Simulation summary

According to SevenNet-l3i5 (machine-learned potential), NbW3Ni4Ge4 (space group Pm) has an average volume per atom of 13.9 Å³/atom.

At the PET-OMAD-S (machine-learned potential) level, WAl2Mo2C5 (space group R3m) shows an average volume per atom of 10.0 Å³/atom.

At the CHGNet 0.3.0 (machine-learned potential) level, Nb3Mo13 (space group Amm2) (-0.8% biaxial strain in the (001) plane) shows an average volume per atom of 16.2 Å³/atom.

At the TM level, SrGa2P2 (space group P6_3/mmc) shows an average volume per atom of 22.0 Å³/atom.

According to GFN1-xTB (tight binding), Sn5SiGe6 (space group P3m1) (-1% isotropic strain within the (0001) plane) has an average volume per atom of 27.1 Å³/atom.

According to rSCAN, SrMgLa2O5 (space group Immm) has an average volume per atom of 15.0 Å³/atom.

According to rev-vdW-DF2, TiTaS2Te2 (space group P3m1) has an average volume per atom of 22.7 Å³/atom.

According to SevenNet-l3i5 (machine-learned potential), CrPt (space group Pmma) has an average volume per atom of 13.8 Å³/atom.

According to HSE06, orthorhombic magnesium silicon nitride (-0.8% strain applied along the [001] axis) has an average volume per atom of 10.5 Å³/atom.

At the HSEsol level, MgAgCd2Te4 (space group Ama2) shows an average volume per atom of 32.7 Å³/atom.

As measured, Se (R-3) at ambient pressure has a volume of 27.51 Å³/atom (diffraction). At the HSE06+D3 level, rhombohedral selenium (space group R-3) (at 1.5 GPa) shows an average volume per atom of 25.9 Å³/atom.

At the PBEsol level, Ba3OS2 (space group P-3m1) (P3m1 order with 17% unlike pairs) shows an average volume per atom of 27.6 Å³/atom.